{"compound": "NdTiO2N", "space_group": "Pnma", "method": "PBE", "cell volume per atom [Å3/atom]": 12.1}
{"compound": "BaTeO3", "space_group": "P21/m", "method": "r²SCAN+D3", "cell volume per atom [Å3/atom]": 18.4, "experiment": "volume = 18.76 Å³/atom (diffraction)"}
{"compound": "Heusler ScCo2Ga", "method": "r2SCAN", "cell volume per atom [Å3/atom]": 13.3}
{"compound": "AcSI", "space_group": "P4/nmm", "method": "r2SCAN", "cell volume per atom [Å3/atom]": 33.9}